Calculated properties

| Crystal | Space group | Case | experiment | Theory | Remark | Result |
|---|---|---|---|---|---|---|
| cubic TaN(100) + 20.8 O/nm² (adsorbed on the bare surface) | - | 0.77 nm^2 surface supercell | - | r2SCAN+rVV10 | a rebuilt layer, which a real surface needn't reach; r2SCAN+rVV10's magnetism here may be an artefact; the slab may be too thin; the starting surface has a lower form | no. of broken back bonds (whole cell) 30 |
| the aqueous cleavage of the Si-N bond of Si(NH2)2F-NHSiH3 (a cluster model of silicon nitride) by H2O2 (keeping its O-O bond) | - | 3 further explicit waters, etchant at 1 mol/L, associative path | - | LC-ωPBE-D3(BJ)/SMD//B3LYP-D4 | this method missed its lab check; in ωB97M-V/SMD it lies below a neighboring minimum, so is no barrier from that side | free energy of the third transition state (2 hydrogen transfers) relative to the isolated reactants at 25 °C 37.1 kJ mol⁻¹; relative Gibbs energy of TS4 (hydrogen transfer, 25 °C, separated reactants taken as zero) -17.5 kJ mol⁻¹; Gibbs energy of the sixth transition state relative to the separated reactants (H transfer, 25 °C) -19.1 kJ/mol |
| single gas-phase pair of neutral Pb and Bi atoms | - | state: lowest found, energy reference: free atoms | - | scalar-relativistic PBE0 | not checked against measurements | interaction energy at a separation of 1 Å 454.5 eV; interaction energy at a separation of 1.1 Å 290.5 eV |
| diamond cubic silicon | Fd-3m, No. 227 | Pt substitutional paired with a lattice vacancy, charge -2, atom: Si with 4 Si at 2.34 to 2.37 Å, 3.8 Å from the defect | - | PBEsol ΔSCF on r2SCAN geometries | such values missed their lab check; one k-point can split like atoms by about 0.3 eV; the frozen core may make Si's shifts 10 to 20% too large | Si 2p BE shift vs. pristine crystal -0.66 eV |
| XeF₂ over hydroxylated h-La₂O₃(0001) (hexagonal, 10.0 OH per nm²) | - | intact molecule, surface coverage 0.83 nm^-2 | - | r2SCAN+rVV10 | one of several forms of this termination; the surface is metastable, as it has a lower form; at best metastable, as a reacted form is lower in r2SCAN+rVV10 | net charge of the adsorbed species by Bader partitioning -0.05 e; VL shift upon adsorption 0.00 eV |
| complex of a regular Si–Si bond and added Cl close to the Si(001)–SiO₂ interface (structural model 2) | - | depth in Si = 1.9 Å, relative to interface 1 | - | HISS | one site in one model; the passivant doesn't stay bonded at the defect; the defect moves or rebonds away from this site; includes a wider rearrangement of the stack; the same calculation in HSE06 missed its lab check | defect level (+1/-1) above EV of silicon 0.73 eV |
| gallium-doped wurtzite Al₀.₇₅Sc₀.₂₅N (16.7% of cation sites) | - | (0001) film, -1% biaxial strain, one Al₂₈Sc₁₂Ga₈N₄₈ SQS | - | r2SCAN+rVV10 | - | volume per cation 22.55 Å3; c/a ratio 1.596; average internal structural parameter u 0.3840; in-plane film stress, averaged over the two in-plane directions (tensile > 0) -3.6 GPa |
| SrCu2As2 | I4/mmm | r2SCAN structure | - | PBEsol + Boltzmann transport with a constant mean free path | not checked against measurements | transverse ordinary magnetoresistance Δρ/ρ0 (three-axis mean, B × mean free path = 100 T·nm) 1.6 %; transverse ordinary magnetoresistance Δρ/ρ0 (three-axis mean, B × mean free path = 1000 T·nm) 39 %; ordinary (orbital) longitudinal magnetoresistance averaged over three axes at a field–mean-free-path product of 100 T nm 0.56 %; ordinary (orbital) longitudinal magnetoresistance averaged over three axes at a field–mean-free-path product of 1000 T nm 10 % |
| gas-phase dissociative electron attachment e⁻ + W(iPr)Cl5 → W(iPr)Cl4⁻ + Cl | - | - | - | r2SCAN-D4//ωB97X-D3(BJ) | not checked against measurements | thermochemical threshold at 0 K -0.50 eV |
| alpha-quartz silica | P3₂21, No. 154 | P replacing Si paired with H in an interstitial position, C1 geometry, q = 0 | - | r²SCAN | - | P–H bond length at the defect 1.402 Å; total magnetic moment (spin contribution) 0 μB |
| wurtzite Al₀.₆₇Sc₀.₃₃N in which Ti replaces 4.17% of the cations and C replaces 4.17% of the anions | - | σ = 0, Al₃₀Sc₁₆Ti₂C₂N₄₆ SQS (one configuration), homogeneous P reversal, wurtzite → h-BN-like → inverted wurtzite | - | GGA-PBEsol | not checked against measurements | polarization reversal barrier 42.8 meV per formula unit; total energy change on polarization reversal with the dopant configuration frozen 8.7 meV per formula unit; Psp (half the switching charge along c) 102.3 μC cm⁻² |
| Pd2Si | P-62m | - | volume 13.94 Å³/atom (diffraction) | rev-vdW-DF2 | - | V/N 14 Å^3/atom |